## Zn7CdS8 in P3m1
MACE-MPA-0 (machine-learned potential) results
volume: 21 Å³ per atom

## Zn3SSeTe in P3m1, biaxially strained by +1.5% in the (0001) plane, cell otherwise fixed
HSE06@PBE results
calculated band gap: 1.1 eV

## GeZnSn2O6 in R3
SevenNet-0 (machine-learned potential) results
remark: doubtful: it relaxed to a cell whose proportions differ from the given one's by over 8%
elastic constant C44: 1.71 GPa

## SnGeTe2 in Pmn21
rVV10 results
lattice constant a: 4.400 Å
lattice constant b: 12.26 Å
lattice constant c: 4.747 Å
density: 5.792 g/cm³
mean distance to the nearest neighbour: 2.912 Å
shortest distance from Te to its first shell of neighbours: 2.807 Å

## 3C-silicon carbide in F-43m
GFN1-xTB (tight binding) results
energy relative to the R3m structure: -418.2 meV/atom

## Sc2In3AlN6 in Amm2, +3% uniaxial strain along [010], other dimensions held
PET-MAD-S 1.6 (machine-learned potential) results
energy relative to the unstrained cell: 9.359 meV/atom
uniaxial stress, positive in tension: 8.065 GPa

## Li2SrGa2 in I4/mmm, (001) in-plane biaxial strain of +1%
PBE results
remark: without LO-TO splitting
highest zone-center phonon: 344 cm⁻¹

## MoSSe, sheet
PBE results
remark: without LO-TO splitting
highest zone-center phonon: 426 cm⁻¹

## SnSSe in R3m
PBE+D3(BJ) results
volume: 23 Å³ per atom

## M-type yttrium tantalate
HSE06@PBE results
calculated band gap: 5.9 eV
lab value: band gap 5.0 eV (transmittance)

## BiSb3Te6, ultrathin sheet
LDA results
ionization energy: 5.2 eV

## cubic BaTiO3 in Pm-3m, at 4 GPa
MACE-MPA-0 (machine-learned potential) results
remark: without LO-TO splitting
highest zone-center phonon: 456 cm⁻¹
lab value: BaTiO3 (P4mm) at ambient pressure: highest zone-centre phonon 515 cm⁻¹ (single crystal, Raman)